ZrTe (I4_1md) / SCAN+rVV10 / theoretical band gap 0.00 eV
TaTi3Al8 (Cm) / HSE06 / theoretical band gap 0.00 eV
ordered In0.75Al0.25Sb (P4/mmm) / LDA / theoretical band gap 0.00 eV
LuGaH4F2 (I4/mmm) / HSE12s / theoretical band gap 3.43 eV
RbScO2 (R-3m) / PBEsol0 / theoretical band gap 5.60 eV
Ag2HgGeSe4 (Pmn2_1) / HSE06 / theoretical band gap 0.59 eV
Pb2Cd2SnS5 (I4mm), -0.5% biaxial strain in the (110) plane / GGA-PBEsol / theoretical band gap 0.00 eV
Y2ZnSnN4 (Pm) / mBEEF / theoretical band gap 0.47 eV
Y2Cu2In (P4/mbm), +2.4% uniaxial strain along [110] / HSE06 / theoretical band gap 0.00 eV
Y3MnAl3SiGe (P-6), spins ferromagnetic / HSE06 / theoretical band gap 0.00 eV
C4H10 (P2_1/c), -3.6% biaxial strain in the (001) plane, other dimensions held / SCAN0 / theoretical band gap 9.60 eV
C4H10N2O4 (P2_12_12_1), -1% biaxial strain in the (001) plane / r2SCAN+D3(BJ) / theoretical band gap 5.27 eV; vs experiment: unstrained C4H10N2O4 (P212121): optical gap 5.1 eV (single crystal, UV-vis absorbance and diffuse reflectance edge)
ScAu6Zn (C2/m), C2/m order / HSE06 / theoretical band gap 0.00 eV
PuSbTe (P4/nmm) / HSE06 / theoretical band gap 0.00 eV
Ba2IrPdIn4 (Amm2) / r²SCAN / theoretical band gap 0.00 eV
Hf3Ga2 (P4/mbm) / HSE06 / theoretical band gap 0.00 eV
C6H6N4O2 (P-1), +3% biaxial strain in the (001) plane / HSE06+D3 / theoretical band gap 4.01 eV
Al7N2P5 (I-4m2) / GGA-PBEsol / theoretical band gap 0.95 eV
BeZnHg3Te5 (Pm), -1% biaxial strain in the (001) plane / HSE06 / theoretical band gap 0.78 eV
ordered Hf0.5Zr0.25Ti0.25N (C2/m), +1% uniaxial strain along [100] / r²SCAN / theoretical band gap 0.00 eV
InSe (I4/mmm), -3% biaxial strain in the (110) plane, other dimensions held / MVS / theoretical band gap 0.53 eV; vs experiment: unstrained InSe (phase not stated): band gap 1.26 eV (bulk)
KAuCdS2 (P2/c), +1% uniaxial strain along [100] / HSE06 / theoretical band gap 3.00 eV
Ti2Nb4Ni9 (Cm) / HSE06 / theoretical band gap 0.00 eV
VTi2Pt2S10 (P-3m1), on the lattice of VSn2Pt2S10 / HSE06+D3(BJ) / theoretical band gap 0.18 eV